Computed values

Compound; Space group; System; Method; Result; experiment
Zr2HfC; P63/mmc; -; r2SCAN; volume per atom 18.5 Å³ per atom; -
HfSiC2; P3m1; -; TPSS; volume per atom 13.2 Å³ per atom; -
CaScGeH; P-6m2; -; PBEsol; calculated bandgap energy 0.00 eV; -
ordered Ga0.5Al0.5N; R-3m; on the lattice of InAlN2; PBE; hole effective mass (harmonic mean over directions) 0.878 m0; -
α-Ti; P63/mmc; at 4.5 GPa; PBEsol; "lattice parameter a 2.867 Å; unit cell dimension c 4.535 Å; density 4.925 g/cm³; mean nearest-neighbour distance 2.807 Å; shortest Ti–X distance (X in the first shell) 2.807 Å; longest Ti bond length in the first coordination shell 2.867 Å"; Ti (P63/mmc) at ambient pressure: a = 2.957 Å (experimental value quoted from Vohra and Spencer), density = 4.5 g/cm³ (wire)
AlB2-type YB2; P6/mmm; at 6 GPa; LDA; "DOS within ~0.2 eV of EF 0.336 states/eV per atom; average Fermi velocity 5.852 10⁵ m/s"; -
Ruddlesden-Popper ZrBa2O4; I4/mmm; -; PBEsol; "elastic stiffness coefficient c33 203.8 GPa; elastic stiffness coefficient c44 44.50 GPa; Hill-averaged Poisson ratio 0.287; longitudinal wave velocity of the polycrystalline aggregate 5.666 km s⁻¹; polycrystalline shear wave velocity 3.098 km s⁻¹; Debye temperature from elastic constants 403.4 K"; -
BP; P63/mmc; -; HSE06; calculated bandgap energy 0.00 eV; BP (zinc blende, F-43m): band gap = 2.0 eV
NaSbF6; Fm-3m; -; PBEsol; "Hill-averaged shear modulus GH 9.14 GPa; Hill Young's modulus EH 24.20 GPa; elastic stiffness coefficient c11 57.00 GPa; elastic stiffness coefficient c12 5.87 GPa; elastic stiffness coefficient c44 3.81 GPa"; -
wurtzite AlN; P63mc; -; PBEsol; calculated bandgap energy 4.11 eV; band gap = 6.2 eV (2H, direct)
ullmannite-type PdSbS; -; -; PBEsol; "density 7.391 g/cm³; mean nearest-neighbour distance 2.511 Å; lattice parameter a 6.161 Å; ⟨dNN⟩ (Pd site, 6-fold coordination) 2.571 Å"; a = 6.185 Å
kotulskite (PdTe); P63/mmc; -2.4% uniaxial strain along [0001]; PET-OMat-S (machine-learned potential); "E(ε) − E(0) 3.707 meV atom⁻¹; applied uniaxial stress (σ > 0 for tension) -2.346 GPa"; -
ordered Sn0.5Si0.5O2; I-4; -; PBEsol; calculated minimum direct band gap 3.549 eV; -
D022 HfAl3; I4/mmm; -; PBEsol; "phonon resistivity ρph perpendicular to c at T = 300 K 9.659 uOhm cm; λep 0.203; electronic mean free path ℓ at 300 K 16.25 nm"; -
c-BN; -; -4.5% biaxial strain in the (001) plane, other dimensions held; PBE+D3(BJ); "E(ε) − E(0) 79.98 meV atom⁻¹; mean in-plane stress σ∥ (positive = tensile) -52.62 GPa"; -
fluorite-type CoSi2; -; -1% uniaxial strain along [110]; r2SCAN; volume per atom 12.5 Å³ per atom; unstrained CoSi2 (Fm-3m): volume = 12.87 Å³/atom (diffraction)